First-principles data

According to DFT (PBEsol), ordered TiPtGe₀.₅Si₀.₅ in R3m, no. 160 (-2.25% uniaxial strain parallel to [0001]) has an average volume per atom of 16.8 A^3/atom.

At the Stillinger-Weber (force field) level, Zn6HgSe3Te4 in R3m shows an average volume per atom of 26.5 A^3/atom.

According to DFT-LDA, WIr₂Si₂ in P3̄m1, no. 164 has an average volume per atom of 14.4 A^3/atom.

At the SCAN+rVV10 level, SrSe2 in I4/mmm shows an average volume per atom of 29.5 A^3/atom.

According to DFT (PBEsol), rutile SnO2 in P42/mnm has an average volume per atom of 12.2 A^3/atom. Experimentally, it has a volume of 11.92 Å³/atom (diffraction).

At the DFT (r2SCAN) level, AgCuAl₂O₄ in P6̄m2, no. 187 (-1.2% biaxial strain parallel to (0001)) shows an average volume per atom of 10.2 A^3/atom.

At the Stillinger-Weber (force field) level, Zn4S3Se in Pmm2 shows an average volume per atom of 20.7 A^3/atom.

According to PET-MAD-S 1.6 (machine-learned potential), Si3C2Ge in I-4m2 (-1.5% biaxial strain in the (100) plane) has an average volume per atom of 12.9 A^3/atom.